* rock-salt GaN (Fm-3m, No. 225): LDA modulus of rigidity (Hill average) 182.8 GPa, Hill Young's modulus EH 447.4 GPa, elastic constant C11 449.9 GPa, elastic constant C12 179.6 GPa, elastic constant C44 223.9 GPa [observed: GaN (P63mc): Young's modulus 294 GPa; GaN (hexagonal, P63mc): shear modulus 121 GPa (Voigt average of measured single-crystal stiffnesses)]
* Ag2Cu3AuSn2 (Pm, No. 6), biaxially strained by -0.5% in the (001) plane: LDA longest center-to-vertex distance in the Cu coordination polyhedron 2.996 Å, relative change in the (001) interplanar spacing 0.705 %
* fcc Pt: PBE density of states within about 0.2 eV of the Fermi energy 1.775 states/eV per atom, average vF 4.383 10⁵ m/s, modulus of rigidity (Hill average) 58.70 GPa, Hill Young's modulus EH 163.6 GPa, elastic constant C11 311.6 GPa, elastic constant C12 228.0 GPa [observed: shear modulus 61 GPa (fcc, commercial purity), Young's modulus 171 GPa (298 K, commercially pure), C11 346.7 GPa (cubic, single crystal), C12 250.7 GPa (cubic, single crystal)]
* thiogallate-type CdAl2S4, pressurized to 6 GPa: PBEsol average volume per atom 20 Å³ per atom [observed: CdAl2S4 (I-4) at ambient pressure: volume 22.82 Å³/atom (diffraction)]
* GeBiSb3Te7 (P3m1, No. 156), biaxially strained by -4.5% in the (11-20) plane: LDA average volume per atom 29 Å³ per atom
* Sn5SbAs6 (Cm), -0.5% biaxial strain in the (100) plane: PET-OMAD-S (machine-learned potential) average volume per atom 24 Å³ per atom
* PbSrZr2O6 (P4/mmm, No. 123), at the lattice parameters of BaSrZr2O6: PBEsol computed minimum vertical band gap 3.063 eV
* Zn7S4Se3 (R3m, No. 160), biaxially strained by +1.6% in the (0001) plane: r2SCAN effective mass of electrons 0.16 m_0